Simulation summary

According to MACE-MPA-0 (machine-learned potential), orthorhombic FeCoNi(010) surface (space group Imm2) (3.5 Å film) has a specific surface energy of 2.22 J m-2.
At the WC level, orthorhombic PbSn(001) surface (space group Pmma) (13.4 Å film) shows a workfunction of 4.08 eV.
According to PET-MAD-S 1.6+D3(BJ) (machine-learned potential), tetragonal ordered Hf₀.₇₅Zr₀.₂₅SiS (space group I4mm) has a transverse elastic wave velocity in the polycrystal of 3.547 km s⁻¹ and a θ_D^el of 459.8 K.
At the DFT-PBEsol level, neutral Cuᵢ in monoclinic ordered In₀.₄Ga₀.₄Al₀.₂P (space group Cm) (30-atom cell) shows a largest displacement of a host atom of 0.061 Å.
At the DFT-PBE level, hexagonal RhGe (rhodium germanide) (space group P6₃mc) shows a lattice constant a of 3.728 Å, a lattice parameter c of 6.879 Å, a mass density of 7.040 g/cm3, an average nearest-neighbour interatomic distance of 2.380 Å and a shortest interatomic distance d_min of 2.380 Å. In experiments on RhGe (Pnma), the density is 9.8 g/cm³.
According to PET-OMat-S (machine-learned potential), trigonal YScAlN₃ (space group P3m1) has an average volume per atom of 11.5 Å³ per atom.
According to DFT-PBE, the (100) surface of Pd2PtCo3O6 (space group C2/m) (14.7 Å film) has a density of states within about 0.2 eV of the Fermi energy of 0.403 states/eV per atom.
At the DFT-r2SCAN level, C substituting for N in wurtzite AlN (space group P63mc) (1 in 18) (remark: doubtful) shows a cell spin magnetic moment of 1 μ_B.
At the DFT (LDA) level, a two-dimensional structure of monoclinic BiSbSeTe₂ (space group Pm) (2 layers) (remark: doubtful) shows an electron affinity of 4.67 eV.
According to PBE+D3(BJ), neutral V_Ga (site 1 of 4) in trigonal ordered GaSe₀.₂₅S₀.₇₅ (space group P3m1) (32-atom cell) has a mean radial displacement of the defect's first coordination shell (positive outward) of -0.632 Å and a largest displacement of a host atom of 1.816 Å.
At the r2SCAN+D3(BJ) level, a two-dimensional structure of monoclinic ordered Sn₀.₅Ge₀.₅SSe (space group Pm) (1 layer) shows a cleavage energy of 0.30 J m-2.
At the DFT-PBEsol level, LaH2F (space group P6/mmm) shows an average volume per atom of 17.2 Å³ per atom.
According to DFT-PBE, the (100) surface of Cs2PdI6 (space group I4/mmm) (9.2 Å film) has an ionization potential (IP) of 5.83 eV.
According to DFT-PBEsol, a (001)-oriented film of ScN (scandium nitride) (about 11 Å thick) has a workfunction of 3.57 eV.
At the r2SCAN+rVV10 level, hexagonal ScCd₃(0001) surface (space group P6₃/mmc) (9.6 Å film) (remark: doubtful: it includes the strain energy of another functional's geometry) shows a specific surface energy of 1.07 J m-2.
At the DFT-PBEsol level, ferroelectric lithium niobate shows a relative permittivity ε_r (electronic contribution, averaged over directions) of 5.482, a mean long-wavelength refractive index of 2.341 and an optical anisotropy Δn (n_e − n_o) of -0.036. Experiment gives it an electronic permittivity of 4.5 (single crystal, at 1060 nm, square of refractive index at 1.06 um), a refractive index of 2.2 (average index) and a size of the birefringence of 0.0898 (single crystal, at 650 nm).
At the DFT-PBEsol level, monoclinic KFeSe₂ (space group C2) shows a largest local magnetic moment (spin contribution) of 2.625 μ_B. In experiments on KFeSe2 (C2/c), the ordered moment is 3 μB (for Fe, give or take 0.2).
According to DFT (LDA), O_N (site 1 of 3) in triclinic Ti₆CN₅ (space group P1̄) (1 in 10) has a density of states within about 0.4 eV of the Fermi energy of 0.404 states/eV per atom.
At the DFT-PBEsol level, rhombohedral ordered Hf₀.₂₅Zr₀.₂₅Ti₀.₅N(112̄0) surface (space group R3̄m) (7.8 Å film) (remark: doubtful: it includes the strain energy of another functional's geometry) shows a specific surface energy of 2.93 J m-2.
According to PET-OMAD-S (machine-learned potential), In2Ga2As3N (space group Fmm2) has a K_0 of 73 GPa.
At the rVV10 level, trigonal ordered WNbSe₀.₅S₁.₅Te₂ (space group P3m1) (remark: doubtful: the average over energy may be far from the value at the Fermi level itself, and can even change the other way) shows a density of states within about 0.4 eV of the Fermi energy of 0.454 states/eV per atom.
At the DFT-PBEsol level, a (112̄0)-oriented film of LiPd (about 10 Å thick, with Cd for the outermost Li) shows a density of states within about 0.2 eV of the Fermi energy of 0.373 states/eV per atom.
At the DFT-PBE level, PtSeTe (space group P3m1) (remark: doubtful) shows a density of states within about 0.4 eV of the Fermi energy of 0.322 states/eV per atom.
At the r2SCAN+rVV10 level, tetragonal ordered CdS₀.₅Se₀.₅(110) surface (space group P4/mmm) (5.5 Å film) shows a calculated direct band gap of 1.977 eV.
According to DFT-PBE, LaTiO3 (space group I4/mcm) has a mass density of 6.292 g/cm3, an average nearest-neighbour interatomic distance of 2.113 Å, a lattice constant a of 5.553 Å, a lattice parameter c of 8.036 Å and an average distance from Ti to its 6 nearest neighbors of 2.007 Å.
According to DFT (LDA), neutral Nᵢ in monoclinic ordered Ge₀.₅Si₂.₅N₄ (space group Pm) (42-atom cell) has a calculated widest gap in the density of states around E_F of 1.784 eV and a calculated energy gap between occupied and unoccupied states of 0.665 eV.
According to DFT (LDA), tetragonal Cd₂SO (space group P4/mmm) has a K_0 of 116 GPa.
At the DFT-PBEsol level, orthorhombic W₃Fe₃Ge₂ (space group Pmmm) shows a magnetic moment per atom of 0.72 μ_B/atom.
At the DFT-PBEsol level, monoclinic PbGeSi (space group C2) shows an average volume per atom of 26.5 Å³ per atom.
At the DFT-PBEsol level, Al_Si (site 1 of 2) in monoclinic HfSiO₄ (hafnium silicate) (space group P2₁) (1 in 4) shows a ΔE_sub of 2.63 eV.
According to DFT-PBEsol, neutral Sn_Ge (site 1 of 3) in monoclinic ordered Sn₀.₅Ge₁.₅SiN₄ (space group Pm) (42-atom cell, from the pure elements) has a defect formation energy of 0.82 eV.
At the PET-OMAD-S (machine-learned potential) level, orthorhombic ordered Zr₀.₅Ti₀.₅Si (space group Pmn2₁) shows a K_0 of 142 GPa.